{"formula": "Li2SrO2", "sg": "P-3m1, no. 164", "xc": "MACE-MPA-0 (machine-learned potential)", "enthalpy of formation [eV per atom]": -2.22}
{"formula": "Hg4STe3", "sg": "P3m1, no. 156", "xc": "Stillinger-Weber (force field)", "remark": "without LO-TO splitting", "highest Γ-point phonon frequency [1/cm]": 315}
{"formula": "Ga4N2PAs", "sg": "P3m1, no. 156", "case": "P3m1 chemical order, 10% hetero-pairs", "xc": "PBEsol", "density of electronic states g(E) within roughly 0.4 eV on either side of the Fermi level [states/eV per atom]": 0.084, "ΔE relative to the P3m1 ordered structure (40% unlike pairs) [meV per atom]": -19.79}
{"formula": "Ag2ZnSiSSe3", "sg": "Cm, no. 8", "case": "in the Ag2CdSiSSe3 lattice", "xc": "HSE06", "computed energy gap [eV]": 1.36}
{"formula": "B19 MoPt", "xc": "PBEsol", "cell volume per atom [Å³/atom]": 14.9}
{"formula": "NbMo2Ni", "sg": "R-3m, no. 166", "xc": "HSE06", "computed energy gap [eV]": 0.00}
{"formula": "Ag5Al4", "sg": "P63/mcm", "xc": "r²SCAN", "mass per unit volume [g/cm3]": 7.233, "average nearest-neighbour interatomic distance [Å]": 2.669, "length of lattice vector a [Å]": 7.785, "c-axis lattice parameter [Å]": 5.663, "d_min(Ag–any atom) [Å]": 2.588}
{"formula": "Cd3STe2", "sg": "Imm2, no. 44", "case": "-3% (001) biaxial strain", "xc": "r2SCAN+rVV10", "remark": "doubtful", "reciprocal of the direction-averaged inverse hole effective mass [m_e]": 0.220}
{"formula": "CsSnI3", "sg": "Cmcm, no. 63", "xc": "MACE-MPA-0 (machine-learned potential)", "cell volume per atom [Å³/atom]": 47.7, "experiment": "CsSnI3 (Pnma): volume = 43.59 Å³/atom (300 K, diffraction)"}
{"formula": "Sn2Ta2SSe7", "sg": "P3m1, no. 156", "xc": "rev-vdW-DF2", "cell volume per atom [Å³/atom]": 23.8}
{"formula": "Na2InAlS4", "sg": "I-4, no. 82", "xc": "PBEsol", "remark": "without LO-TO splitting", "highest Γ-point phonon frequency [1/cm]": 443}
{"formula": "Zr3PdNi3Bi4", "sg": "Pm, no. 6", "xc": "SCAN", "density of electronic states g(E) within roughly 0.4 eV on either side of the Fermi level [states/eV per atom]": 0.467}